Computed values

trigonal AlAgS2 (P3m1, trigonal), lithium incorporated on the silver sublattice (LiAg), 1 in 9 by HSE → theoretical widest gap near the Fermi level 2.966 eV, theoretical gap between filled and empty levels 2.966 eV [measured: undoped AlAgS2 (I-42d): band gap 3.13 eV (single crystal, room-temperature gap)]
hexagonal Ga2NiZr6 (P-62m, hexagonal), neutral native gallium interstitial (Ga_i), 27-atom cell, from the pure elements by HSE (remark: doubtful: it includes the strain energy of another functional's geometry) → formation energy 0.73 eV